{"formula": "Zr2TiSiO8", "sg": "I-4m2", "case": "Nb substituting for Zr (site 1 of 2), 1 in 6", "xc": "GGA-PBE", "largest local spin magnetic moment μ_spin [μ_B]": 0.601}
{"formula": "triclinic ZnCd3Se4O12", "sg": "P-1", "xc": "GGA-PBEsol", "heat of formation [eV per atom]": -1.06}
{"formula": "orthorhombic W3Ge2Si4", "sg": "Fmm2", "case": "(100) face, t_film = 9.2 Å", "xc": "r²SCAN", "work function φ [eV]": 4.41}
{"formula": "monoclinic LaZr3Si4", "sg": "Pm", "case": "at a (001) biaxial strain of -0.75%, indices referred to the ordered structure's axes", "xc": "GGA-PBE", "D(E) averaged from about 0.4 eV below to about 0.4 eV above EF [states/eV per atom]": 0.469}
{"formula": "cubic Nb6CdIn", "sg": "Pm-3", "xc": "MACE-MPA-0 (machine-learned potential)", "heat of formation [eV per atom]": 0.08}
{"formula": "Sr2Ca2SiGe", "sg": "Pmn21", "xc": "PET-MAD-S 1.6 (machine-learned potential)", "modulus of rigidity (Hill average) [GPa]": 25.58, "E_VRH [GPa]": 61.90, "Poisson's ratio (Hill)": 0.210, "longitudinal wave speed cL in a polycrystal [km s⁻¹]": 4.632, "polycrystalline transverse sound velocity [km s⁻¹]": 2.806, "ΘD (elastic) [K]": 296.0}
{"formula": "hexagonal Ni4InSb", "sg": "P-6m2", "xc": "PET-OMat-S (machine-learned potential)", "bulk modulus B0 [GPa]": 144}
{"formula": "full-Heusler LiIrGa2", "case": "(110) face, t_film = 6.4 Å", "xc": "GGA-PBEsol", "work function φ [eV]": 4.42}
{"formula": "ThCr2Si2-type BaZn2As2", "case": "Te-on-As substitution (TeAs), 1/10 substitution", "xc": "r²SCAN", "substitutional energy [eV]": 0.46}
{"formula": "monoclinic GeSi2N4", "sg": "Pm", "xc": "HSE06", "calculated largest spacing between adjacent energy levels near the Fermi level [eV]": 5.105, "calculated HOMO-LUMO gap [eV]": 5.105}
{"formula": "monoclinic K2MgMnF6", "sg": "C2/m", "xc": "PET-OMat-S (machine-learned potential)", "volume [Å3/atom]": 14.5}
{"formula": "NbPO5", "sg": "P4/nmm", "case": "V substituting for P, 1 in 4", "xc": "GGA-PBE", "a-axis length [Å]": 6.561, "c-axis length [Å]": 4.196, "⟨dNN⟩ (dopant site, 4-fold coordination) [Å]": 1.705, "relative change in mean atomic volume [%]": 2.590}
{"formula": "cubic Ta3Ti", "sg": "Fm-3m", "case": "(110) face, t_film = 4.7 Å", "xc": "EAM (force field)", "γ_surf [J m-2]": 1.78}
{"formula": "PdPtS2", "sg": "P2/m", "case": "(100) surface, 15.3 Å film", "xc": "GGA-PBE", "electron affinity [eV]": 5.31}
{"formula": "rhombohedral silver chromium diselenide (AgCrSe2)", "sg": "R3m", "xc": "GGA-PBEsol", "total magnetic moment per atom [μ_B/atom]": 0.75, "lab value": "saturation moment per atom 0.7 μB (hexagonal delafossite-type, polar R3m, single crystal, in a saturating field, pulsed-field magnetization)"}
{"formula": "rhombohedral GaAlNAs", "sg": "R3m", "case": "(11-20) face, t_film = 3.5 Å", "xc": "r2SCAN+rVV10", "remark": "doubtful: it includes the strain energy of another functional's geometry", "γ_surf [J m-2]": 0.35}